First-principles data

We ran PBEsol+D3 on Sr2CaSbBrCl2 (P4/mmm) and found that its direction-averaged hole mass m_h (harmonic mean) is 0.283 m₀, its isotropic shear modulus μ (Hill approximation) is 19.52 GPa, its E_VRH is 48.82 GPa, its elastic modulus C11 is 78.39 GPa, its elastic modulus C12 is 5.37 GPa and its elastic modulus C13 is 7.59 GPa.
When BiSbV2O8 (P2) (+1.5% biaxial strain in the (100) plane) is calculated with PBEsol, the lowest zone-center optical phonon frequency (negative if imaginary) is 26.20 1/cm, the mean high-frequency relative permittivity is 4.671 and the zero-frequency electronic refractive index (directional average) is 2.161.
When zinc fluorotitanate (Fm-3m) is calculated with PBEsol, the volume per atom is 14.6 Å³/atom.
We ran r2SCAN on LiLu2NbO6 (R3) and found that its lowest zone-center optical phonon frequency (negative if imaginary) is 111.6 1/cm, its mean high-frequency relative permittivity is 4.022, its zero-frequency electronic refractive index (directional average) is 2.006 and its optical birefringence (extraordinary minus ordinary) is -0.062.
We ran PBEsol on KTlS (P3m1) and found that its computed band-gap energy is 1.55 eV.
When TlHfS2Cl (P2_1/m) is calculated with r2SCAN, the volume per atom is 26.6 Å³/atom.
When diniobium pentoxide (Pmmn) is calculated with rVV10, the volume per atom is 14.4 Å³/atom. In experiments on Nb2O5 (C2/c), the volume is 11.91 Å³/atom (diffraction).
We ran MACE-MPA-0 (machine-learned potential) on LaNi2PC (Cmcm) and found that its formation energy is -0.44 eV atom⁻¹.
When A15 W3Si (Pm-3n) is calculated with PBEsol+SOC, the computed band-gap energy is 0.00 eV. In experiments on it, the band gap is 0 eV (A15, a metal, no gap).
We ran PBEsol on ditantalum pentoxide (Cmmm) (remark: doubtful: two programs disagree under PBEsol) and found that its low-frequency dielectric constant is 194.4. In experiments on Ta2O5 (β), the static permittivity is 24 (292 K, at 1 kHz).
We ran r2SCAN on BeAg2SiS4 (I-42m) and found that its volumetric mass density is 4.134 g/cm³, its mean distance to the closest neighbouring atom is 2.249 angstrom, its unit-cell parameter a is 4.996 angstrom, its lattice parameter c is 12.27 angstrom and its mean Ag–neighbor distance (4 nearest neighbors) is 2.553 angstrom.
We ran PBEsol on Sc3C2 (R-3m) and found that its volume per atom is 16.3 Å³/atom.
When molybdenum(III) bromide (R-3c) is calculated with PBEsol (remark: not the ground state), the lowest zone-center optical phonon frequency (negative if imaginary) is 62.05 1/cm.
We ran r2SCAN on Lu2AlGaN4 (C2/m) (on the lattice of Sc2AlGaN4) (remark: without LO-TO splitting) and found that its highest phonon wavenumber at q = 0 (without LO–TO splitting) is 727 1/cm.
When orthorhombic NiGe (Pnma) (-3% biaxial strain in the (001) plane) is calculated with HSE12s, the computed band-gap energy is 0.00 eV.
When NaAg3HfS4 (P-43m) is calculated with DD-RSH-CAM, the computed band-gap energy is 3.26 eV.
When Ca3Ga2P4 (C2/c) is calculated with PBEsol, the lowest zone-center optical phonon frequency (negative if imaginary) is 77.28 1/cm.
When chi-WCo3 (-3% uniaxial strain along [0001]) is calculated with PBEsol (remark: without LO-TO splitting), the highest phonon wavenumber at q = 0 (without LO–TO splitting) is 346 1/cm.
We ran r²SCAN+SOC on Pt5Au (P4/mmm) (-2.4% biaxial strain in the (001) plane) and found that its computed band-gap energy is 0.00 eV.
We ran PET-OMAD-S (machine-learned potential) on cadmium carbodiimide (R-3m) and found that its average lattice thermal conductivity at 300 K is 5.514 W/m-K and its average lattice thermal conductivity of the isotopically pure crystal at 300 K is 5.546 W/m-K.
When Ca2In2O5 (I-42m) is calculated with PBEsol, the volume per atom is 14.5 Å³/atom.
We ran PET-MAD-S 1.6 (machine-learned potential) on Ti3Mo (Immm) and found that its compression modulus is 137 GPa.
When Mo4Pt3Rh (Cmm2) is calculated with rev-vdW-DF2 (remark: doubtful: it includes the strain energy of another functional's geometry), the formation energy is -0.33 eV atom⁻¹.
When InGa3AsBi3 (Amm2) (+1% biaxial strain in the (001) plane, other dimensions held) is calculated with MACE-MPA-0+D3(BJ) (machine-learned potential) (remark: without LO-TO splitting), the highest phonon wavenumber at q = 0 (without LO–TO splitting) is 209 1/cm.